DFT results

At the TASK level, KLaPdO3 [C2/m] shows an excess of the minimum direct energy gap over Eg (DFT, TASK functional) of 0.61 eV.
At the r2SCAN level, tetragonal YHfSn [I4/mmm] shows a K0 of 81 GPa.
At the r2SCAN level, tetragonal NaMnAs [P4/nmm] shows a cell volume per atom of 20.4 Å3/atom. As measured, NaMnAs (P4/nmm) has a volume of 20.87 Å³/atom (diffraction).
According to r2SCAN, orthorhombic CdTi2O5 [Cmcm] has a ρ of 4.81 g/cm^3, an energy relative to competing phases of 50 meV atom⁻¹ and a cohesive energy of 5.87 eV per atom.
At the r2SCAN level, orthorhombic ZrFe3Ge2 [Pnma] shows a ρ of 7.72 g/cm^3, an energy relative to competing phases of 68 meV atom⁻¹, a cohesive energy of 4.85 eV per atom and a DOS at the Fermi level of 0.42 per eV per atom.
According to r2SCAN, Ti2CuSb3 [P-4m2] (remark: the magnetic order is undecided) has a net magnetic moment μ of 0.07 μ_B/atom.
At the r2SCAN level, the NZP-type calcium titanium phosphate (10-14) surface shows a specific surface energy of 0.95 J m-2.
According to r2SCAN, the (010) surface of ThNbN3 [Cmcm] has a specific surface energy of 0.79 J m-2.
At the optB86b-vdW level, tetragonal LiCuAl2Te4 [I-4] shows an enthalpy of formation of -0.50 eV per atom.
According to PBEsol, SrZn3Ga [I4mm] has a K0 of 60 GPa.
According to r2SCAN, 4H hexagonal perovskite barium rhodate has a cell volume per atom of 13.8 Å3/atom. In the lab, it shows a volume of 13.78 Å³/atom (diffraction).
According to r2SCAN, monazite-type calcium sulphate has an elastic shear modulus of 38 GPa and a Young's modulus of elasticity of 97 GPa. In experiments on CaSO4 (anhydrite), the shear modulus is 29.3 GPa (single crystal, 298 K, isotropic aggregate value). In experiments on CaSO4 (anhydrite, Cmcm), the Young's modulus is 79 GPa.
At the r2SCAN level, monoclinic ZrTa5C6 [C2/m] shows an enthalpy of formation of -0.75 eV per atom.
At the G0W0 with spin-orbit coupling level, rhombohedral MgZr(BO3)2 [R-3] shows a calculated energy band gap of 7.25 eV.
At the r2SCAN level, Sr8Ga7 [P213] shows a cell volume per atom of 32.1 Å3/atom. Experiment gives Sr8Ga7 (P213) a volume of 32.43 Å³/atom (diffraction).
According to G0W0 with the Bethe-Salpeter equation (from r²SCAN), rock-salt calcium selenide [Fm-3m] has a lowest G₀W₀-BSE excitation energy at Q = 0 of 4.77 eV and a calculated exciton binding energy Eb accounted for in the optical band gap of 0.26 eV.